Calculated properties

Ir2Co3 (Immm), -0.75% biaxial strain in the (001) plane | GGA-PBE | average volume per atom 12.4 Å³/atom
Al2 Co1 Rh1 (#123), ε_[100] = +1.5%, uniaxial | GGA-PBE | average volume per atom 12.7 Å³/atom
Hf1 N5 Nb2 Ti2 (#160) | SevenNet-0 (machine-learned potential) | average volume per atom 10.6 Å³/atom
As1 Ga3 P1 Sb1 (#44) | GGA-PBE | average volume per atom 24.7 Å³/atom
Hf1 Nb3 (#187) | PET-OMAD-S (machine-learned potential) | average volume per atom 18.8 Å³/atom
hematite (Fe2O3), ferromagnetic configuration | vdW-DF-cx (remark: doubtful) | average volume per atom 8.5 Å³/atom; vs measured: Fe2O3 (R-3c): volume 10.06 Å³/atom (diffraction)
Ba2 Nb1 O6 Ru1 (#123), external pressure of 7.5 GPa | r²SCAN | average volume per atom 12.9 Å³/atom
YbH2 (Pnma), -1% uniaxial strain along [100] | MACE-MPA-0 (machine-learned potential) | average volume per atom 11.2 Å³/atom; vs measured: unstrained YbH2 (Pnma): volume 11.84 Å³/atom (diffraction)